Benchmark for perovskite NaNiF3

Volume
- calculated, r2SCAN+rVV10: 11.04 Å³/atom
- calculated, r²SCAN: 11.21 Å³/atom
- calculated, PBE+U: 11.77 Å³/atom
- calculated, r2SCAN+U: 11.29 Å³/atom
- calculated, PBE: 11.82 Å³/atom
- measured: 11.42 Å³/atom (diffraction)
- measured: 11.42 Å³/atom (293 K, diffraction)

Curie-Weiss temperature
- calculated, r2SCAN+U: -155 K
- calculated, r2SCAN+U fit to orders: -155 K
- measured: -280 K (orthorhombic)

Néel temperature
- calculated, r2SCAN+U fit to orders, Monte Carlo: 109 K
- calculated, r2SCAN linear response, Monte Carlo: 171 K
- calculated, r2SCAN+U: 109 K
- measured: 149 K (orthorhombic distorted perovskite)
- measured: 156 K